Computed values

r²SCAN gives MoPd2 in Immm a lowest Γ-point phonon frequency excluding acoustic modes (imaginary reported as negative) of 137.7 cm-1.
LDA predicts that Ga2SnGeSe2 in R3m (remark: doubtful: it includes the strain energy of another functional's geometry) has a ΔHf of -0.2 eV per atom.
HSE06 gives Cd2SnGeAs4 in I-4 a ΔHf of -0.2 eV per atom.
optB88-vdW gives MgSn5 in P-62m (+1.5% uniaxial strain along [0001]) (remark: doubtful) a strain energy Es of 1.048 meV/atom.
PET-OMat-S (machine-learned potential) predicts that MoHgInF6 in P312 (at the lattice parameters of MoZnInF6) (remark: without LO-TO splitting) has a highest optical phonon frequency at Γ of 456 cm-1.
MACE-MPA-0 (machine-learned potential) predicts that PtRhCu6 in P4/mmm has an elastic modulus C44 of 90.75 GPa, a νH of 0.333, a longitudinal wave speed cL in a polycrystal of 4.487 km s⁻¹, a shear sound speed (polycrystalline) of 2.244 km s⁻¹ and a Debye temperature from elastic constants of 320.1 K.
HSE12s predicts that NaLiBe2Sb2 in P-3m1 has a theoretical bandgap of 1.3 eV.
HISS gives ZnHfSb in P4/nmm a near-Fermi-level density of states (DOS, window half-width ≈ 0.4 eV) of 0.293 states/eV per atom.
rVV10 predicts that cinnabar-type HgO (+1.5% (11-20) biaxial strain) has a volume per atom of 17 Å³/atom. When unstrained HgO (Imm2) is measured, the volume is 16.13 Å³/atom (diffraction).
r²SCAN gives Co3RhO8 in R-3m (remark: doubtful: it includes the strain energy of another functional's geometry) an energy relative to the composition-weighted average of CoO2 and RhO2 in their R-3m forms of 17.81 meV/atom.
PBEsol on HSE06 bands with spin–orbit coupling gives ZrAuIn in F-43m (-2.25% (111) biaxial strain) (remark: doubtful) a component of the hole mobility tensor normal to the strained plane at 300 K of 70.56 cm²/Vs.
HSE06 gives InAl3AsSb3 in Cm (remark: without LO-TO splitting) a highest optical phonon frequency at Γ of 349 cm-1.
HSE06 predicts that Ti2RhAl3 in P3m1 has an elastic modulus C33 of 283.1 GPa, an elastic modulus C44 of 46.84 GPa, a νH of 0.309, a longitudinal wave speed cL in a polycrystal of 6.184 km s⁻¹, a shear sound speed (polycrystalline) of 3.253 km s⁻¹ and a Debye temperature from elastic constants of 430.6 K.
PBEsol gives SrB2HfO6 in R-3c an electron effective mass of 0.84 m_0.
HSE06 gives AgAlO2 in P63/mmc (-0.75% biaxial strain in the (11-20) plane) a theoretical min. direct gap of 4.203 eV.
PBEsol gives CsBiS2 in R-3m an εs of 36.
r²SCAN predicts that CoBiTe in Pmn21 has a density ρ of 9.826 g/cm³, an average nearest-neighbor distance of 2.566 Å, a unit cell dimension a of 3.910 Å, a length of lattice vector b of 5.383 Å, a c-axis length of 6.351 Å and an average distance from the Co site to its 6 nearest neighbors of 2.603 Å.
r²SCAN gives MgZn2P2 in P-3m1 a harmonic average of the effective mass of holes over crystal directions of 0.316 m_0.
HSE06 predicts that MgScCu in P-62m has a theoretical bandgap of 0.0 eV.
rVV10 gives MgMoO4 in I41/amd an electron effective mass of 1.66 m_0.
PBEsol gives In3PSb2 in P3m1 a volume per atom of 31 Å³/atom.
PET-OMat-S (machine-learned potential) gives Pt3RhCu2Al6 in I4mm a volume per atom of 14 Å³/atom.
MS-B86bl predicts that B2 PdCu in Pm-3m has a volume per atom of 13 Å³/atom. As measured, PdCu (Pm-3m) has a volume of 13.34 Å³/atom (diffraction).
PET-MAD-S 1.6 (machine-learned potential) predicts that BaP2 in I41/amd has a ΔHf of -0.9 eV per atom.